TaMoB2 (Amm2)
functional: r²SCANh
cell volume per atom: 10.7 Å3/atom

xenotime-type lutetium phosphate
functional: r²SCAN+rVV10
cell volume per atom: 11.3 Å3/atom
experimental value: volume 11.45 Å³/atom (diffraction)

HfSnO3 (R3m)
functional: r2SCAN
cell volume per atom: 14.3 Å3/atom

ZrVO3(PO4) (R-3)
functional: r2SCAN
cell volume per atom: 15.4 Å3/atom

NaSr2N (P-3m1)
functional: PBEsol
cell volume per atom: 30.8 Å3/atom

CsInTe2 (I-4m2)
functional: r2SCAN
cell volume per atom: 40.7 Å3/atom
experimental value: CsInTe2 (C2/c): volume 42.56 Å³/atom (293 K, diffraction)

NaPoI (P4/nmm)
functional: PBE
cell volume per atom: 42.9 Å3/atom

CaSO4 (calcium sulfate) (I222)
functional: PBE0
cell volume per atom: 14.1 Å3/atom
experimental value: CaSO4 (Cmcm): volume 12.72 Å³/atom (diffraction)